Simulation summary

compound  symmetry  theory  formation energy [eV per atom]  expt.
monoclinic Rb₄Ge(P₂S₆)₂  C2/c, No. 15  r2SCAN0  -0.84  -
marokite (CaMn₂O₄)  -  revPBE  -1.99  -
palmierite-type strontium phosphate  -  vdW-DF-cx  -3.04  formation enthalpy = -985.4 kcal/mol (298 K)
double perovskite Cs₂TlAgBr₆  -  HSE06+D3  -1.17  -
MgS  F-43m  HSE06  -1.56  MgS (Fm-3m): formation enthalpy = -79.4 kcal/mol (298 K)
monoclinic Ba₂B₆O₉(OH)₄  P2₁, No. 4  LDA  -2.59  -
h-yttrium manganite  P6₃cm, No. 185  revTPSS  -2.71  -
hexagonal Ta₄AlC₃  P6₃/mmc, No. 194  PBE0  -0.72  -
Ni3Ti-type TiPd₃  -  SCAN  -0.70  formation enthalpy = -260 kJ/mol
rhombohedral cadmium chloride  R3̄m, No. 166  BEEF-vdW, with its ensemble's spread  -1.24  formation enthalpy = -391.5 kJ/mol (C19, 298.15 K)
CeRu2Si2  I4/mmm  r2SCAN+D3  -0.95  -
monoclinic Ca₃ZrSi₂O₉  P2₁/c, No. 14  r²SCAN  -3.40  -